compound & space group & case & theory & result & experiment \\
\hline
NiNaO₂ & P2/c & - & r2SCAN+U & cell volume per atom 9.8 Å³/atom & NiNaO2 (C2/m): volume = 9.98 Å³/atom (diffraction) \\
α-SnPbF₄ & - & - & DFT-r2SCAN & cell volume per atom 16.2 Å³/atom & - \\
BeMn & P6₃/mmc & - & DFT-r2SCAN & net magnetic moment μ 0.48 μB per atom & - \\
SnLuSbO₆ & P312 & - & DFT-r2SCAN & formation enthalpy -2.33 eV/atom & - \\
CrKCl₃ & Pnma & - & r2SCAN+rVV10 & highest magnetic moment on any atom 3.52 μB; net magnetization 0.40 T; absolute value of the spin polarization at EF 100 %; lowest energy among non-FM spin configurations, referenced to FM 33 meV per magnetic atom & - \\
GeNBr & C2 & - & r2SCAN+rVV10 & ρ 4.16 g cm⁻³; energy of cohesion 3.83 eV/atom & - \\
half-Heusler AlLiGe & - & - & DFT-PBE & formation enthalpy -0.30 eV/atom & - \\
GdCs₅O₃S & P1 & - & DFT-PBE & ρ 4.28 g cm⁻³; energy above the convex hull of competing phases 56 meV atom⁻¹; energy of cohesion 3.54 eV/atom & - \\
YSrSi₄ & I-4m2 & - & DFT-r2SCAN & calculated electronic band gap 0.00 eV & - \\
orthorhombic NiLi₂O₂ & - & start: r²SCAN & G₀W₀@r2SCAN & G0W0-corrected r2SCAN minimum direct band gap 3.16 eV; Eg,dir − Eg (G0W0 on r2SCAN) 0.25 eV & - \\
C₃S₂Cl₄ & P2₁/m & - & r2SCAN+D4 & ρ 2.16 g cm⁻³; energy above the convex hull of competing phases 142 meV atom⁻¹ & - \\
PaO₂Cl & Cmcm & - & DFT-r2SCAN & ion-clamped dielectric constant (r²SCAN) 4.32 & - \\
CsAlSeI2 & Immm & - & DFT-HSE06 & calculated electronic band gap 3.91 eV & - \\
Au₂TlI₃ & P-42₁m & - & r2SCAN+rVV10 & net magnetic moment μ 0.00 μB per atom & - \\
HgC₄F₆ & P-1 & - & r2SCAN+D4 & net magnetic moment μ 0.00 μB per atom & - \\
LuBO₃ & Pnma & - & DFT-PBE & ρ 7.34 g cm⁻³; energy above the convex hull of competing phases 94 meV atom⁻¹; energy of cohesion 6.92 eV/atom & LuBO3 (phase not stated): density = 6.9 g/cm³ \\